DFT results

When rhombohedral AlPd is calculated with r²SCAN, the atomic volume is 14 Å³/atom. We ran r²SCAN on SnIn$_6$Rh$_3$ (space group R$\bar{3}$m) and found that its atomic volume is 21 Å³/atom. When Na2PbF6 (space group P-31m) is calculated with r2SCAN+rVV10, the atomic volume is 15 Å³/atom. When Sn$_2$ThO$_4$ (space group I4/mmm) is calculated with vdW-DF-cx, the atomic volume is 16 Å³/atom. When AlHO (space group P2$_1$3) is calculated with r²SCAN, the atomic volume is 10 Å³/atom. We ran r²SCAN on ordered Hf$_{0.5}$Ti$_{0.5}$N (space group P6$_3$/mmc) and found that its atomic volume is 11 Å³/atom. When AlTlSi$_2$As$_4$ (space group C2/m) is calculated with r2SCAN+rVV10, the atomic volume is 26 Å³/atom. We ran r²SCAN on Sc$_2$LiCsO$_4$ (space group R3m) and found that its atomic volume is 14 Å³/atom. We ran GGA-PBE on Ac2AgAu (space group Fm-3m) and found that its atomic volume is 31 Å³/atom. We ran r2SCAN+rVV10 on BiBa$_2$ (space group I4/mmm) and found that its atomic volume is 44 Å³/atom. We ran r²SCAN on Th$_2$N$_2$Te (space group I4/mmm) and found that its atomic volume is 22 Å³/atom. Measurements on Th2N2Te (I4/mmm) find a volume of 21.81 Å³/atom (diffraction). When post-perovskite sodium nickel fluoride is calculated with r²SCAN, the atomic volume is 11 Å³/atom. As measured, NaNiF3 (Cmcm) has a volume of 11.26 Å³/atom (293 K, diffraction). We ran r²SCAN on ScAu2Sn (space group Fm-3m) and found that its atomic volume is 20 Å³/atom. When silver orthoborate (Ag$_3$BO$_3$) (space group R32) is calculated with r2SCAN+rVV10, the atomic volume is 13 Å³/atom. As measured, Ag3BO3 (R32) has a volume of 13.59 Å³/atom (diffraction). When half-Heusler AlLiSi is calculated with r2SCAN+rVV10, the atomic volume is 17 Å³/atom. In the lab, AlLiSi (F-43m) shows a volume of 17.38 Å³/atom (diffraction). We ran r2SCAN+rVV10 on Cd$_2$SrI$_6$ (space group P$\bar{3}$1m) and found that its atomic volume is 39 Å³/atom. When Ir$_3$Te$_2$Se$_6$ (space group R$\bar{3}$) is calculated with r²SCAN, the atomic volume is 22 Å³/atom. When Al$_2$MgTe$_4$ (space group R$\bar{3}$m) is calculated with r2SCAN+rVV10, the atomic volume is 31 Å³/atom. We ran r2SCAN+rVV10 on La$_2$Sb (space group I4/mmm) and found that its atomic volume is 32 Å³/atom. Experimentally, it has a volume of 32.32 Å³/atom (diffraction). When Ca$_2$Sr$_4$Se$_3$Cl$_6$ (space group C2/m) is calculated with r2SCAN+rVV10, the atomic volume is 28 Å³/atom. We ran r2SCAN+rVV10 on Cu$_3$CsS$_2$ (space group P$\bar{3}$m1) and found that its atomic volume is 26 Å³/atom. We ran r2SCAN+rVV10 on Th$_6$Ac$_3$C$_7$ (space group P$\bar{3}$m1) and found that its atomic volume is 23 Å³/atom. We ran r2SCAN+rVV10 on Sn$_2$SiO$_4$ (space group Ima2) and found that its atomic volume is 17 Å³/atom. We ran r²SCAN on Tl$_2$Pt$_6$P (space group I4/mmm) and found that its atomic volume is 18 Å³/atom.